DFT results

Calculations on Ge₂BiNbO₆ (No. 146) with r2SCAN+rVV10 yield a density of 5.729 g cm⁻³, a mean nearest-neighbour distance of 2.001 Å, a lattice parameter along the a axis of 5.406 Å, a c-axis length of 18.66 Å and an average distance from the Ge site to its 3 nearest neighbors of 1.962 Å. With rev-vdW-DF2, we obtain for LiCoCl₃ (No. 36) a direction-averaged hole mass m_h (harmonic mean) of 2.510 m_0 and a largest atomic spin magnetic moment of 2.418 μ_B. Calculations on HfTiZr2O8 (C2) with DD-r2SCANH yield a theoretical band gap of 5.42 eV. Calculations on IrTeBr (No. 156) with vdW-DF2 yield an E_form of -0.39 eV/atom. Calculations on ordered NbMo₂.₅W₂.₅ (No. 13) (+1% biaxial strain in the (001) plane, other dimensions held) with CHGNet 0.3.0 (machine-learned potential) yield an E(ε) − E(0) of 5.519 meV atom⁻¹ and a mean biaxial stress (tension positive) of 5.338 GPa. With rigid-ion Morse (force field), we obtain for ZnTiGeO₅ (No. 15) a Voigt–Reuss–Hill shear modulus of 71.09 GPa, an E_VRH of 183.6 GPa, a ν_H of 0.291, a polycrystalline longitudinal sound velocity of 7.212 km/s, an isotropic aggregate V_S of 3.915 km/s and an elastic Debye temperature θ_D of 569.7 K. With HSE06+D3(BJ), we obtain for C₉H₅N (No. 2) (-0.75% biaxial strain in the (001) plane) a theoretical band gap of 3.79 eV. With DFT (r2SCAN), we obtain for Ru₃Co₂ (No. 139) (-1.2% uniaxial strain along [001]) (remark: doubtful: it relaxed to a cell whose proportions differ from the given one's by over 8%) a DOS near E_F (about ±0.2 eV) of 0.941 states/eV per atom, a spin polarization near the Fermi level of -19.82 %, a largest atomic spin magnetic moment of 2.064 μ_B, an orbital magnetic moment of the most magnetic element of 0.072 μ_B, an E(ε) − E(0) of 0.889 meV atom⁻¹ and a stress along the uniaxial loading direction (positive for tension) of -2.100 GPa. With DFT (r2SCAN), we obtain for Ni2In-type MnFeGe (P63/mmc) (+1% uniaxial strain along [1-100]) a DOS near E_F (about ±0.2 eV) of 0.379 states/eV per atom, a spin polarization near the Fermi level of 6.19 %, a largest atomic spin magnetic moment of 3.451 μ_B, an E(ε) − E(0) of -48.06 meV atom⁻¹ and a stress along the uniaxial loading direction (positive for tension) of -0.179 GPa. With r2SCAN+D3(BJ), we obtain for CuTeAsSe (No. 160) (remark: doubtful: it includes the strain energy of another functional's geometry) an E_form of 0.02 eV/atom. Calculations on NaCuCdS2 (P3m1) (at 4.5 GPa) with TASK yield a theoretical minimum direct energy gap of 1.408 eV. Calculations on ErRu2GeC (Cmcm) with PET-OMat-S (machine-learned potential) yield a minimum optical phonon frequency ω_min at the Γ point (imaginary modes negative) of 84.10 cm-1. Calculations on CTe₂ (No. 60) (+1.6% biaxial strain in the (001) plane) with HSEsol yield a theoretical band gap of 1.68 eV. With DFT-PBEsol, we obtain for Na2AgCl (Cmcm) (remark: without LO-TO splitting) a highest Γ-point phonon frequency of 204 cm-1. With DFT-PBEsol, we obtain for VSi (No. 225) a cell volume per atom of 14.3 Å3/atom. With hybrid DFT (HSE06), we obtain for ordered Ba₀.₂₅Ca₀.₇₅S (No. 123) a theoretical band gap of 3.10 eV. With PET-OMat-S (machine-learned potential), we obtain for Nb₃CrC₂N₂ (No. 156) an incompressibility of 255 GPa. With MACE-MPA-0 (machine-learned potential), we obtain for Al₅B₂P₂As₅ (No. 160) (+3% biaxial strain in the (0001) plane, other dimensions held) an E(ε) − E(0) of 20.90 meV atom⁻¹ and a mean biaxial stress (tension positive) of 5.366 GPa. With PBEsol+DMFT, we obtain for Ni₂CuSe₆ (No. 12) (-2% uniaxial strain along [010]) a largest screened d-shell local moment in the paramagnetic phase of 0.058 μ_B, a highest instantaneous on-site magnetic moment of the d electrons of 1.075 μ_B and a quasiparticle mass enhancement 1/Z of 1.076. Calculations on TaTiMoPd (No. 99) (+4.5% shear strain between [100] and [001]) with PET-MAD-S 1.6 (machine-learned potential) yield an E(ε) − E(0) of 6.455 meV atom⁻¹ and a τ of 2.777 GPa. With DFT (r2SCAN), we obtain for Na₂CaMnP₂O₈ (No. 164) a net spin moment of 0.36 μ_B/atom. With rVV10, we obtain for C₂H₉N₄O₄P (No. 9) (at 3 GPa) (remark: doubtful) a CBM effective mass of 3.79 m_0. Calculations on ordered Cd₀.₂₅Zn₀.₇₅S₀.₇₅Se₀.₂₅ (No. 156) with DFT-PBEsol yield a minimum optical phonon frequency ω_min at the Γ point (imaginary modes negative) of 35.01 cm-1. With Stillinger-Weber (force field), we obtain for Hg₇S₂Te₅ (No. 160) a cell volume per atom of 31.0 Å3/atom. With optPBE-vdW, we obtain for Fe3CoPt2Ni2 (Pmmm) a theoretical band gap of 0.00 eV. With DFT-PBEsol, we obtain for CaB₂Se₄ (No. 87) an incompressibility of 30 GPa. Calculations on In₅SnSb₂AsTe (No. 1) (+2% biaxial strain in the (001) plane) with BEEF-vdW yield an E(ε) − E(0) of 4.659 meV atom⁻¹ and a mean biaxial stress (tension positive) of 1.028 GPa. Calculations on AlB₂Sb₃ (No. 186) with DFT-PBEsol yield a DOS near E_F (about ±0.4 eV) of 0.189 states/eV per atom. With rSCAN, we obtain for GaAsO₄ (No. 14) a CBM effective mass of 0.28 m_0. Calculations on GeSb₂Se₂Te₂ (No. 166) with HSE12s yield a DOS near E_F (about ±0.2 eV) of 0.448 states/eV per atom. In experiments on SiI4 (Pa-3), the volume is 42.98 Å³/atom (diffraction). Calculations on SiI₄ (No. 217) with rev-vdW-DF2 (remark: doubtful: two programs disagree under rev-vdW-DF2) yield a cell volume per atom of 48.0 Å3/atom. Experimentally, CoPt (CuAuI type, P4/mmm) has an ordered moment of 1.6 μB (for Co, atomically ordered). Calculations on CoPt (No. 62) with r2SCAN+rVV10 yield a DOS near E_F (about ±0.2 eV) of 0.624 states/eV per atom, a spin polarization near the Fermi level of -57.62 % and a largest atomic spin magnetic moment of 2.149 μ_B.